PBE+D3 predicts that cobalt antimonate (CoSb2O6) (P4_2/mnm) (remark: D3 may have made this false) has a length of lattice vector a of 4.695 Å and a c of 9.489 Å. In experiments on CoSb2O6 (P42/mnm), a = 4.64, c = 9.25 Å (trirutile). rVV10 gives skutterudite iridium triarsenide a ΔHf of -0.3 eV per atom. r²SCAN+D3 predicts that thio-LISICON Li4GeS4 has a length of lattice vector a of 13.940 Å, a unit-cell parameter b of 7.672 Å and a c of 6.099 Å. When it is measured, a = 14.034, b = 7.755, c = 6.15 Å (diffraction, on the paper's own axes). HSE06+D3 predicts that gahnite (zinc aluminate) (remark: of the electrons alone, at long wavelengths) has an optical index n of 1.77 and a double refraction of 0.000. In the lab, it shows a refractive index of 1.82 (gahnite, single crystal, at 589 nm). PBE+D3 predicts that α-potassium bifluoride (I4/mcm) has a ΔHf of -2.3 eV per atom. When it is measured, the formation enthalpy is -927.8 kJ/mol (298.15 K, evaluated thermochemical table). r²SCAN predicts that zinc blende aluminum phosphide (F-43m) has a calculated band gap Eg of 1.9 eV. In experiments on it, the band gap is 2.5 eV (300 K). SCAN gives ErPdSb (F-43m) a V/N of 22 Å3/atom. r²SCAN+D4 predicts that NaCl-type ytterbium telluride has a ΔHf of -1.8 eV per atom. HSE06 with spin-orbit coupling predicts that RbAuI3 (C2/m) (based on the r²SCAN-rVV10 crystal structure) has a calculated band gap Eg of 0.8 eV. In the lab, it shows a band gap of 1.11 eV (distorted double perovskite, monoclinic, powder absorption spectroscopy). rev-vdW-DF2 predicts that Li2Pt3B (P4_332) has a ΔHf of -0.6 eV per atom. G0W0@PBE gives Sr2Bi2O5 (Pnma) (at the r2SCAN geometry) a calculated band gap Eg of 3.8 eV. r²SCAN+rVV10 predicts that double perovskite strontium yttrium tantalate has a binding energy per atom relative to free atoms of 6.90 eV per atom. HSEsol predicts that rhombohedral Sb2Te3 (R-3m) has a θ_Debye of 183 K. Experimentally, it has a Debye temperature of 160 K. GGA-PBE predicts that Bi4O3(BO3)2 (P2_1/c) has a ΔHf of -1.6 eV per atom. GGA-PBE predicts that CuSiO3·H2O (R-3) has a length of lattice vector a of 14.767 Å and a c of 7.849 Å. As measured, it has a = 14.61, c = 7.8 Å (dioptase (phenacite type)). HSEsol gives cubic double perovskite strontium aluminum niobate an optical permittivity ε_opt of 4.06. HSEsol gives CsH2PO4 (P21/m) a ΔHf of -2.0 eV per atom. Experimentally, it has a formation enthalpy of -374 kcal/mol (298 K). vdW-DF2 gives monazite-type strontium selenate a V/N of 16 Å3/atom. Experimentally, SrSeO4 (P21/c) has a volume of 14.52 Å³/atom (diffraction). SCAN gives B2 RhGa (Pm-3m) a V/N of 13 Å3/atom. When RhGa (Pm-3m) is measured, the volume is 13.55 Å³/atom (diffraction). r²SCANh predicts that CsSc(SeO3)2 (Pnma) has a V/N of 17 Å3/atom. Experimentally, CsSc(SeO3)2 (Pnma) has a volume of 17.12 Å³/atom (298 K, diffraction). r²SCAN+D4 predicts that cobalt triantimonide skutterudite has a ΔHf of -0.2 eV per atom. Experimentally, CoSb3 (Im-3) has a formation enthalpy of -67 kJ/mol (skutterudite). PBE0 gives PbFeO(BO3) (Pnma) a calculated smallest direct band-gap energy Eg,dir of 4.30 eV. r²SCAN+D4 predicts that Fe2VSn (Fm-3m) has a length of lattice vector a of 6.019 Å. Measurements on Fe2VSn (Fm-3m) find a = 5.959 Å (diffraction). GGA-PBE predicts that CdI2-type vanadium(II) chloride (P-3m1) has a c of 6.888 Å. In experiments on VCl2 (P-3m1), a = 3.6, c = 5.83 Å (CdI2 type, X-ray powder diffraction). r²SCAN+D3 gives tungsten oxytetrafluoride (WOF4) (P-1) (remark: D3 may have made this false) a ΔHf of -2.8 eV per atom. Measurements on WOF4 (C2/m) find a formation enthalpy of -1394.4 kJ/mol (298.15 K). RPBE predicts that fluorite-type lead fluoride (remark: without LO-TO splitting) has a highest-frequency Γ mode without LO–TO splitting of 224 cm-1. In the lab, it shows a highest zone-centre phonon of 257 cm⁻¹ (300 K, Raman scattering). PET-OMat (a learned potential that was trained on PBE), at its own relaxed structure and not DFT's predicts that Co2FeSi (Fm-3m) has a ΔHf of -0.4 eV per atom. Experimentally, it has a formation enthalpy of -154 kJ/mol (powder, 298 K, high-temperature direct synthesis calorimetry). GGA-PBEsol predicts that YCu2 (Imma) has a length of lattice vector a of 4.226 Å, a unit-cell parameter b of 6.722 Å and a c of 7.243 Å. When it is measured, a = 4.308, b = 6.891, c = 7.303 Å (diffraction, on the paper's own axes). revPBE+D3 gives wulfenite (lead molybdate) (remark: D3 may have made this false; the highest of several in any direction) a Γ-point LO phonon wavenumber of 871 cm-1. HSE gives Eu3Sb4S9 (Pnma) a spin magnetic moment of Eu of 6.91 Bohr magnetons. r²SCANh predicts that FeB-type hafnium monosilicide has a V/N of 17 Å3/atom. As measured, HfSi (Pnma) has a volume of 16.97 Å³/atom (diffraction). SCAN gives B1 chromium nitride a G (polycrystalline average) of 205 GPa, an E (polycrystalline average) of 496 GPa, a polycrystalline Poisson's ratio ν of 0.207, an elastic modulus C11 of 646 GPa, an elastic modulus C12 of 99.7 GPa and an elastic modulus C13 of 99.7 GPa. In the lab, it shows a Young's modulus of 400 GPa (B1-NaCl). In the lab, CrN (Fm-3m) shows a Poisson's ratio of 0.22 (film) and a C11 of 540 GPa (film, X-ray diffraction strain analysis of a polycrystalline coating).